DFT results

Hg3La2Sr (space group P4/mmm, #123); vdW-DF2; N(E) within ~0.2 eV of EF: 0.994 states/eV per atom
AlAuOSe (space group Cmme); HSE; N(E) within ~0.2 eV of EF: 0.069 states/eV per atom
AlY2Si2 (space group Immm, #71), under biaxial strain of +0.5% in the (001) plane; DFT-LDA; N(E) within ~0.2 eV of EF: 0.501 states/eV per atom; E(ε) − E(0): 0.556 meV atom⁻¹; average of the two in-plane principal stresses (tension taken as positive): 0.931 GPa
In4BAs4Sb (space group R3m, #160), under 3 GPa; r²SCAN (remark: doubtful); N(E) within ~0.2 eV of EF: 0.079 states/eV per atom
Nb (space group Im-3m, #229), under biaxial strain of +1% in the (001) plane; r²SCAN; N(E) within ~0.2 eV of EF: 1.491 states/eV per atom; ⟨vF⟩: 5.666 10⁵ m/s; unscreened plasma energy averaged over polarisation directions: 9.180 eV; Drude plasma frequency for light polarized in the basal plane: 9.115 eV; Drude plasma energy ħω_p along the c axis: 9.309 eV; ⟨ρλ⟩ (orientational average): 3.999 10⁻¹⁶ Ω m² [measured: unstrained Nb (Im-3m): plasma energy = 7.21 eV (from infrared Drude fit, optical), plasma energy = 7.91 eV (from infrared Drude fit, optical), product of resistivity and mean free path = 3.72 10⁻¹⁶ Ω m² (the material constant of Mayadas et al.)]
NbHfC (space group Pmn2_1, #31); r²SCAN; N(E) within ~0.2 eV of EF: 0.357 states/eV per atom; unscreened plasma energy averaged over polarisation directions: 3.684 eV; ⟨ρλ⟩ (orientational average): 17.26 10⁻¹⁶ Ω m²
Mg3Rh3Ge (space group R-3m); r²SCAN; N(E) within ~0.2 eV of EF: 0.170 states/eV per atom
CoTi2 (space group I4/mmm, #139), under 8 GPa; r²SCAN+rVV10; N(E) within ~0.2 eV of EF: 0.731 states/eV per atom; ⟨vF⟩: 3.565 10⁵ m/s; spin polarisation near the Fermi level: -0.44 %; maximum spin magnetic moment on a single atom: 1.094 Bohr magnetons
Cr3N2 (space group R-3m, #166), [1-100] axis strained by -2.4%, remaining dimensions unchanged; r²SCAN; N(E) within ~0.2 eV of EF: 0.675 states/eV per atom; E(ε) − E(0): 9.583 meV atom⁻¹; uniaxial stress (+ tensile, − compressive): -15.28 GPa
InIr5 (space group P-62m, #189), lattice parameters set to Pt5In values; optB86b-vdW; N(E) within ~0.2 eV of EF: 1.007 states/eV per atom
Zr3LuN4 (space group Pm-3m, #221); OFR2; N(E) within ~0.2 eV of EF: 0.278 states/eV per atom
TiCrCN (space group R3m, #160), under 7.5 GPa; r²SCAN; N(E) within ~0.2 eV of EF: 0.375 states/eV per atom; ⟨vF⟩: 3.773 10⁵ m/s; spin polarisation near the Fermi level: 51.09 %; maximum spin magnetic moment on a single atom: 2.277 Bohr magnetons
ordered Sn0.25Si0.25Ge0.5 (space group R3m, #160), under biaxial strain of +1.5% in the (0001) plane; rev-vdW-DF2; N(E) within ~0.2 eV of EF: 0.066 states/eV per atom; E(ε) − E(0): 4.506 meV atom⁻¹; average of the two in-plane principal stresses (tension taken as positive): 1.850 GPa
SnHf2 (space group Cmmm, #65), biaxially strained by +2% in the (100) plane, cell otherwise fixed; DFT-LDA; N(E) within ~0.2 eV of EF: 0.678 states/eV per atom; E(ε) − E(0): 13.72 meV atom⁻¹; average of the two in-plane principal stresses (tension taken as positive): 5.050 GPa
Sn2Si7C (space group R3m), -0.75% biaxial strain in the (0001) plane; HSE; N(E) within ~0.2 eV of EF: 0.065 states/eV per atom; E(ε) − E(0): 1.539 meV atom⁻¹; average of the two in-plane principal stresses (tension taken as positive): -1.572 GPa
face-centered cubic Au, under biaxial strain of +1.5% in the (111) plane; GGA-PBEsol; N(E) within ~0.2 eV of EF: 0.286 states/eV per atom; ⟨vF⟩: 13.35 10⁵ m/s; unscreened plasma energy averaged over polarisation directions: 8.867 eV; Drude plasma frequency for light polarized in the basal plane: 8.843 eV; Drude plasma energy ħω_p along the c axis: 8.916 eV; ⟨ρλ⟩ (orientational average): 8.456 10⁻¹⁶ Ω m² [measured: unstrained Au (Fm-3m): plasma energy = 8.89 eV (Drude fit to optical data), plasma energy = 9.06 eV (Drude fit to measured dielectric function), plasma energy = 9.1 eV (Drude model parameter)]